* Pb4Bi2O (space group I4/mmm): DFT-r2SCAN volume 29.5 Å³ per atom
* cubic CdInLi2 (space group F-43m): MACE-MPA-0 (machine-learned potential) volume 19.2 Å³ per atom
* Mg2Al2Se5 (space group P-3m1): rev-vdW-DF2 volume 23.4 Å³ per atom
* Cd3GeTe4 (space group Pm-3m): PET-OMat-S (machine-learned potential) volume 28.4 Å³ per atom
* tetragonal RuS2 (space group P4_2/mnm): DFT-PBEsol volume 16.9 Å³ per atom; vs experimental value: RuS2 (Pa-3): volume 14.72 Å³/atom (diffraction)
* PbO2 (space group Fm-3m), at 1.5 GPa: vdW-DF2 volume 14.0 Å³ per atom; vs experimental value: PbO2 (P42/mnm) at ambient pressure: volume 13.88 Å³/atom (diffraction)
* tetragonal CClN (space group I4mm), at 3 GPa: HSE06+D3 volume 19.0 Å³ per atom; vs experimental value: CClN (Pmmn) at ambient pressure: volume 21.63 Å³/atom (diffraction)
* Yb3Ag2HgGe3 (space group Ima2): DFT-r2SCAN volume 21.1 Å³ per atom
* trigonal La2S9ScY3 (space group P3m1): DFT-r2SCAN volume 24.1 Å³ per atom
* Nb2W3S2Se8 (space group P3m1): rev-vdW-DF2 volume 20.3 Å³ per atom
* tetragonal HfInPd2 (space group P4/mmm), +1.6% biaxial strain in the (001) plane: MS-B86bl volume 18.2 Å³ per atom
* La2GdAg (space group I4/mmm): DFT-PBEsol volume 29.0 Å³ per atom
* rhombohedral Co2MgRhSc4 (space group R-3m): DFT-HSE06 (remark: doubtful: a missing or small moment may come from starting with too little spin, or none) volume 16.8 Å³ per atom
* rhombohedral Cr3RuV2 (space group R-3m): MS0 volume 12.8 Å³ per atom
* AuAlO2 (space group Pna21): DFT-r2SCAN volume 13.8 Å³ per atom
* hexagonal CuPbY (space group P6_3/mmc): SevenNet-0 (machine-learned potential) volume 22.8 Å³ per atom
* tetragonal Pt5W (space group P4/mmm), at 4 GPa: EAM (force field) volume 15.2 Å³ per atom
* trigonal BeMgSe2 (space group P3m1): DFT-r2SCAN volume 21.6 Å³ per atom
* trigonal Ge4PbSn (space group P3m1): PET-OMAD-S (machine-learned potential) volume 27.6 Å³ per atom
* orthorhombic Ga2InN6Sc3 (space group Amm2): PET-OMat-S (machine-learned potential) volume 13.2 Å³ per atom
* L12 Pd3Ti (space group Pm-3m), -2% biaxial strain in the (111) plane: DFT-r2SCAN volume 14.4 Å³ per atom; vs experimental value: unstrained Pd3Ti (Pm-3m): volume 13.94 Å³/atom (diffraction)
* monoclinic Al2In3PSb4 (space group C2), +3% biaxial strain in the (001) plane: DFT-r2SCAN volume 31.6 Å³ per atom
* orthorhombic ClCuH2O (space group Pmma): MACE-MPA-0+D3(BJ) (machine-learned potential) volume 11.3 Å³ per atom
* monoclinic AgCo (space group P2_1/m): MACE-MPA-0 (machine-learned potential) (remark: doubtful) volume 14.6 Å³ per atom
* monoclinic C2H6Hg (space group P2_1/c): rVV10 volume 10.7 Å³ per atom
* Rb2SnH5F (space group I4mm), +0.75% uniaxial strain along [100]: DFT-r2SCAN volume 17.6 Å³ per atom
* monoclinic Co2NiSi4Ti (space group Pm): DFT-PBEsol volume 12.3 Å³ per atom
* orthorhombic CCl2F3I (space group Cmce), +1.2% uniaxial strain along [001]: rVV10 volume 20.9 Å³ per atom
* orthorhombic FeGaIr2PdTi2Zn (space group I2_12_12_1), +2.4% uniaxial strain along [100]: SevenNet-l3i5 (machine-learned potential) volume 14.2 Å³ per atom
* trigonal CGe4Si7 (space group P3m1): HISS volume 19.0 Å³ per atom
* nickeline (NiAs) (space group P63/mmc), +1.5% biaxial strain in the (0001) plane: DFT-PBEsol volume 14.1 Å³ per atom; vs experimental value: unstrained NiAs (P63/mmc): volume 14.07 Å³/atom (diffraction)
* Fe5InAl4 (space group P4/mmm): DFT-PBEsol volume 12.4 Å³ per atom